Computed values

| compound | symmetry | system | method | calculated smallest valence-to-conduction band gap at the same k-point [eV] | lab value |
|---|---|---|---|---|---|
| stannite-type copper cadmium tin sulfide | - | - | r²SCAN | 0.313 | band gap = 1.29 eV (stannite, direct) |
| wurtzite GaN | P63mc | -1.5% biaxial strain in the (11-20) plane | GGA-PBE | 1.845 | unstrained GaN (2H, P63mc): band gap = 3.4 eV |
| HgBe$_3$S$_2$Se$_2$ | Pmm2, no. 25 | - | HSE06@PBE | 2.410 | - |
| CdZnIn4O8 | F-43m | - | optB88-vdW | 0.989 | - |
| hexagonal LaCl3 | P63/m | +3.6% biaxial strain in the (0001) plane, other dimensions held | HSE06@PBE | 6.255 | unstrained LaCl3 (P63/m): band gap = 7.0 eV |
| ordered W$_{0.5}$Mo$_{0.5}$Se$_{1.5}$Te$_{0.5}$ | Imm2, no. 44 | - | PBE+D3(BJ) | 0.864 | - |
| SiHfO$_4$ | Cmmm, no. 65 | - | rSCAN | 2.490 | - |
| ordered W$_{0.25}$Mo$_{0.75}$S$_2$ | Pmm2, no. 25 | (010)-plane biaxial strain: -1% | r2SCAN+D3(BJ) | 1.612 | - |
| MgCu$_2$SiSe$_4$ | Pmn2$_1$, no. 31 | uniaxially strained by -4.5% along [100] | GGA-PBEsol | 0.834 | - |
| HfZr2SnSe8 | I-4 | - | HSE06@PBE | 1.593 | - |
| silica (SiO$_2$) | C2, no. 5 | - | HSE06@PBE | 7.484 | SiO2 (P42/mnm): optical gap = 8.75 eV (single crystal, 290 K, optical absorption threshold) |
| half-Heusler TiPtSn | - | (001)-plane biaxial strain: -3% | GGA-PBE | 1.425 | - |
| Na$_2$ZnBr$_4$ | Pnma, no. 62 | (001)-plane biaxial strain: -1.5% | GLLB-SC | 6.587 | - |
| ordered W$_{0.5}$Mo$_{0.5}$S$_{0.75}$Se$_{1.25}$ | P3m1, no. 156 | (0001)-plane biaxial strain: -0.8% | HSE06@PBE | 1.745 | - |
| RuSbS | P2$_1$/c, no. 14 | - | HSE | 1.905 | - |
| wurtzite CdSe | P63mc | - | HSE06@PBE | 1.455 | band gap = 1.75 eV (hexagonal) |
| titanium dioxide (TiO$_2$) | Fd$\bar{3}$m, no. 227 | - | HSE | 5.033 | TiO2 (anatase, I41/amd): smallest direct gap = 3.5 eV |
| B7P3Sb4 | R3m | - | GGA-PBEsol | 0.788 | - |
| rhombohedral double perovskite Ba$_2$BiTaO$_6$ | - | - | HSE06+D3(BJ)-ATM | 3.609 | Ba2BiTaO6 (R-3): band gap = 3.2 eV (film, 40 nm, optical absorption) |
| PbSnC2 | P-4m2 | - | HSE06+D3(BJ) | 0.507 | - |
| Ge2Si3 | C2/m | +2% biaxial strain in the (001) plane, other dimensions held | HSE06@PBE | 1.418 | - |
| ordered Sn$_{0.25}$Si$_{0.75}$O$_2$ | Fmm2, no. 42 | - | PBE+rVV10L | 3.292 | - |
| CsKHfF$_6$ | P3m1, no. 156 | - | GW (G₀W₀@PBEsol) | 10.70 | - |
| Sn2ZrS6 | P-3m1 | - | GW (G₀W₀@PBE) | 2.428 | - |